DFT results

We ran r²SCAN on Y2O2Se [P-3m1] (-3% uniaxial strain along [11-20]) and found that its calculated smallest direct gap is 2.742 eV.
We ran DFT-LDA on Sc2InN3 [P-3m1] (+0.5% uniaxial strain along [0001]) and found that its calculated smallest direct gap is 1.996 eV.
We ran ωB97X on InGa2N3 [P3m1] (+2.4% biaxial strain in the (0001) plane, other dimensions held) and found that its calculated smallest direct gap is 6.021 eV.
We ran RS-DDH on ordered Mg0.25Zn0.75S0.625Se0.375 [P3m1] (on the lattice of Cd2Zn6S5Se3) and found that its calculated smallest direct gap is 3.002 eV.
When ordered Sn0.125Si0.875 [Cm] (+1.6% biaxial strain in the (001) plane, other dimensions held) is calculated with HSE, the calculated smallest direct gap is 1.107 eV, the energy relative to the unstrained cell is 7.217 meV/atom and the mean in-plane stress, positive in tension is 3.225 GPa.
We ran HSE on TlInO2 [R-3m] and found that its calculated smallest direct gap is 2.021 eV.
When Ag2SiS3 [Cc] (-3% uniaxial strain along [010], other dimensions held) is calculated with HSE, the calculated smallest direct gap is 2.587 eV, the energy relative to the unstrained cell is 5.961 meV/atom and the uniaxial stress, positive in tension is -2.987 GPa.
We ran HSE on InAl5P6 [C222] (on the lattice of InAl5As6) and found that its calculated smallest direct gap is 2.490 eV.
We ran B3LYP on lonsdaleite Ge (-3% uniaxial strain along [1-100]) and found that its calculated smallest direct gap is 0.810 eV.
We ran PBE0 on ordered PbS0.8Te0.2 [R-3m] (-2% biaxial strain in the (11-20) plane) and found that its calculated smallest direct gap is 1.304 eV, its energy relative to the unstrained cell is 7.423 meV/atom and its mean in-plane stress, positive in tension is -2.186 GPa.
We ran HISS on LuAgSSe [R-3m] (+1.5% biaxial strain in the (11-20) plane) and found that its calculated smallest direct gap is 2.705 eV.
We ran HSE06+D3(BJ) on BaS2O6 [R3] and found that its calculated smallest direct gap is 7.301 eV, its hole mass (harmonic mean over directions) is 1.874 m_e, its shear modulus (Hill average) is 4.48 GPa, its Young's modulus (Hill average) is 11.56 GPa, its elastic constant C11 is 27.56 GPa and its elastic constant C12 is 21.27 GPa.
When Ga5AsSb4 [Cm] is calculated with M08-HX, the calculated smallest direct gap is 3.143 eV. In the lab, GaAs0.2Sb0.8 (alloy, F-43m) shows a band gap of 0.68 eV (polycrystal, 300 K, optical).
When PbZn4SeTe4 [R3m] is calculated with r²SCAN, the calculated smallest direct gap is 1.018 eV.
We ran DSH+SOC on BiN2F5 [Immm] and found that its calculated smallest direct gap is 8.300 eV.
We ran HSE on InGa2As3 [I-4m2] and found that its calculated smallest direct gap is 0.822 eV.
We ran HSE on Mg3ZnO4 [P-6m2] (+3% uniaxial strain along [11-20]) and found that its calculated smallest direct gap is 4.450 eV.
We ran HSE on Zn2As2O7 [C2/c] and found that its calculated smallest direct gap is 4.177 eV.
We ran HSE on CdIn2Se4 [I-42m] and found that its calculated smallest direct gap is 1.684 eV. Experimentally, CdIn2Se4 (P-42m) has a smallest direct gap of 1.72 eV (photocurrent spectral response in a photoelectrochemical cell).
When Cs2RbAlF6 [Fm-3m] is calculated with r²SCAN, the calculated smallest direct gap is 7.674 eV.
When NaPN2 [Fd-3m] is calculated with PBEsol+D3(BJ), the calculated smallest direct gap is 0.341 eV.
When SrGaP [P3m1] is calculated with HSE, the calculated smallest direct gap is 0.822 eV.
When Sr2LaBiO6 [R-3] is calculated with mTASK, the calculated smallest direct gap is 3.718 eV.
When Tl2ZrBr5I [I4mm] is calculated with evGW@r²SCAN, the calculated smallest direct gap is 5.093 eV.